Calculated properties

HSE06 predicts that B2AsP (P-4m2) has a volume per atom of 12.5 Å³ per atom.
r²SCAN gives ordered Mn₂FeGe₀.₅Si₀.₅ (P4̄m2) (pressure: 4 GPa) (remark: doubtful) a N(E) within ~0.2 eV of EF of 0.379 states/eV per atom, a spin polarisation in the vicinity of the Fermi level of 95.79 % and a max. atomic spin moment ms of 3.147 Bohr magnetons.
PBEsol predicts that ZnAuZr (I4mm) (remark: without LO-TO splitting) has an ω_max(Γ) of 195 cm-1.
rVV10 predicts that SnS₂ (R3̄m) ((0001) biaxial strain, ε = -0.8%) (remark: without LO-TO splitting) has an ω_max(Γ) of 335 cm-1. In the lab, unstrained SnS2 (P-3m1) shows a highest zone-centre phonon of 339 cm⁻¹ (single crystal, room-temperature far-infrared reflectivity).
PBEsol+D3(BJ) gives HgLiAgSiS₄ (I4̄) (remark: without LO-TO splitting) an ω_max(Γ) of 534 cm-1.
PET-MAD-S 1.6 (machine-learned potential) predicts that Li₃N (Pm3̄m) (-2% strain applied along the [001] axis) has a volume per atom of 14.2 Å³ per atom. As measured, unstrained Li3N (P6/mmm) has a volume of 11.36 Å³/atom (diffraction).
MS-PBEl gives wurtz-stannite CdAg₂SiS₄ an electron effective mass m* of 0.22 m_e.
DSH gives SnZrHfS₆ (R3) (pressure: 0.5 GPa) a computed smallest direct gap of 2.108 eV.
optB88-vdW gives CoNb₂Ti (Imm2) (lattice fixed to that of TiMo₂Co) (remark: doubtful: the cells may be in different spin or electronic states, so their differences needn't come from the stated change) a N(E) within ~0.2 eV of EF of 1.167 states/eV per atom.
PBEsol gives CuScSe₂ (P4̄2₁m) (remark: doubtful) an orientationally averaged electronic relative permittivity εr,∞ of 13.05 and a long-wavelength refractive index n∞ averaged over polarisation directions of 3.612.
r²SCAN predicts that ordered Hf₀.₂₅Zr₀.₇₅O₂ (I4̄2m) has a max. Γ phonon freq. (computed cell) of 712.7 cm-1 and a ΔE_mix vs. P42/nmc HfO₂ and P42/nmc ZrO₂ of 0.805 meV/atom.
HISS predicts that RuIr₂MnV₂ (I4mm) has a computed band gap of 0.00 eV.
TM gives Mo₃V₃Sb₂ (R32) a N(E) within ~0.2 eV of EF of 0.634 states/eV per atom.
HSE06 gives monoclinic Ga₂O₃ (pressure: 5 GPa) a computed band gap of 4.33 eV. In the lab, Ga2O3 (β, C2/m) at ambient pressure shows a band gap of 4.8 eV (298 K).
LAK gives BaTa2O6 (Pbam) (remark: doubtful: it includes the strain energy of another functional's geometry) a formation energy per atom of -3.39 eV/atom.
HSE06 predicts that GaZnAsO (Pca2₁) has an electron effective mass m* of 0.12 m_e.